Compound; Space group; System; Functional; Remark; Atomic volume [Å³/atom]; experiment
Sr2MnReO6; Fm-3m; -; r2SCAN; doubtful; 12.4; -
rhombohedral Se; R-3; -; HSE06+D3; -; 29.6; volume 27.51 Å³/atom (diffraction)
D03 Mn3Si; -; biaxially strained by -0.5% in the (001) plane; MACE-MPA-0 (machine-learned potential); -; 10.8; unstrained Mn3Si (Fm-3m): volume 11.67 Å³/atom (diffraction)
SrPd3Li2; P6/mmm; -; r2SCAN; -; 17.6; -
Au2ZnSiSe4; Pmn2_1; -; PBEsol; -; 23.2; -
Nb2Ni2Zn3; C2/m; uniaxial strain ∥ [010]: +2%; PBEsol; -; 13.9; -
CdHg2Te3; F222; -; Stillinger-Weber (force field); doubtful: it relaxed to a cell whose proportions differ from the given one's by over 8%; 28.2; -
Co3Ni2Cu2; R3m; external pressure of 9 GPa; PBEsol; -; 10.2; -
Na2AgTlF6; R3; biaxially strained by -1% in the (11-20) plane; PET-MAD-S 1.6 (machine-learned potential); -; 14.7; -
ZnN6; C2; biaxially strained by +1.6% in the (010) plane; HSE06; -; 15.2; -
LaYIr2Zn; Pmmn; external pressure of 1.5 GPa; r2SCAN; -; 20.7; -
ordered Sr0.5Ca0.5Y2O4; F-43m; biaxially strained by -0.8% in the (001) plane; PET-MAD-S 1.6 (machine-learned potential); -; 16.2; -